{"compound": "Ca2La4In2SO", "space_group": "I4/mmm", "method": "HISS", "computed bandgap [eV]": 0.00}
{"compound": "trigonal Cd2S3SeZn2", "space_group": "P3m1", "method": "MS1", "computed bandgap [eV]": 1.27}
{"compound": "triclinic Ge3SSe2", "space_group": "P-1", "method": "ωB97X", "computed bandgap [eV]": 3.47}
{"compound": "MgTiPd2", "space_group": "Fm-3m", "system": "on the lattice of MgHfPd2", "method": "rVV10", "computed bandgap [eV]": 0.00}
{"compound": "trigonal Se", "space_group": "P3121", "system": "-1% biaxial strain in the (10-10) plane", "method": "DFT (LDA)", "computed bandgap [eV]": 0.84, "measured": "unstrained Se (P3121): band gap 1.8 eV (298 K)"}
{"compound": "trigonal Ge2P2Te5", "space_group": "P-3m1", "method": "DFT-HSE06", "computed bandgap [eV]": 0.40}
{"compound": "triclinic CdF10HgIn2", "space_group": "P-1", "method": "DFT-HSE06", "computed bandgap [eV]": 4.20}
{"compound": "tetragonal InLi3Mn4Sn4", "space_group": "I4mm", "method": "PBEsol+DMFT", "computed bandgap [eV]": 0.00}
{"compound": "monoclinic F2N2Zn", "space_group": "C2/m", "system": "under 2 GPa pressure", "method": "r2SCANh", "computed bandgap [eV]": 6.80}
{"compound": "CaIn2SnO6", "space_group": "R3", "system": "+1.5% biaxial strain in the (10-10) plane, other dimensions held", "method": "r2SCAN+D3(BJ)", "computed bandgap [eV]": 2.21}
{"compound": "orthorhombic Al3GaN2P2", "space_group": "Cmm2", "method": "r2SCAN+D3(BJ)+SOC", "computed bandgap [eV]": 0.00}
{"compound": "trigonal IO6ScSn", "space_group": "P312", "method": "BLYP", "computed bandgap [eV]": 1.22}
{"compound": "orthorhombic LaNi4Si", "space_group": "Cmmm", "method": "HSE12s+SOC", "computed bandgap [eV]": 0.00}
{"compound": "InAl2GaBAs5", "space_group": "Cm", "system": "+1% biaxial strain in the (001) plane", "method": "revPBE0", "computed bandgap [eV]": 2.10}
{"compound": "orthorhombic CNNb2", "space_group": "Pmmn", "method": "HISS", "computed bandgap [eV]": 0.00}
{"compound": "hexagonal SSn", "space_group": "P63mc", "method": "HISS", "computed bandgap [eV]": 0.82, "measured": "SSn (orthorhombic (GeS-type, Pnma)): band gap 1.09 eV (single crystal, 300 K, optical absorption)"}
{"compound": "tetragonal KO2Rb5Te", "space_group": "P4/mmm", "method": "LAK", "computed bandgap [eV]": 0.30}
{"compound": "β-Ga2O3", "system": "+3% equibiaxial strain in (010), other strain components zero", "method": "DD-r2SCANH", "computed bandgap [eV]": 4.88, "measured": "unstrained Ga2O3 (C2/m): band gap 4.8 eV"}
{"compound": "LaPdIn2", "space_group": "Fm-3m", "method": "DFT-r2SCAN", "computed bandgap [eV]": 0.00}
{"compound": "β-BeO", "system": "(001)-plane biaxial strain: +1.2%", "method": "DD-PBE0", "computed bandgap [eV]": 10.49, "measured": "unstrained BeO (wurtzite, P63mc): band gap 10.6 eV"}
{"compound": "orthorhombic As2SSc3", "space_group": "Immm", "method": "r2SCAN+D3(BJ)", "computed bandgap [eV]": 0.00}
{"compound": "Mg2BeHgZn2Te6", "space_group": "C2", "system": "+2.25% shear strain between [100] and [010]", "method": "DFT-HSE06", "computed bandgap [eV]": 2.04}
{"compound": "trigonal GaIn2P2Sb", "space_group": "P3m1", "method": "vdW-DF-cx", "computed bandgap [eV]": 0.00}
{"compound": "hexagonal CdO", "space_group": "P63/mmc", "method": "HSE12s", "computed bandgap [eV]": 1.38, "measured": "CdO (Fm-3m): optical gap 2.3 eV (undoped)"}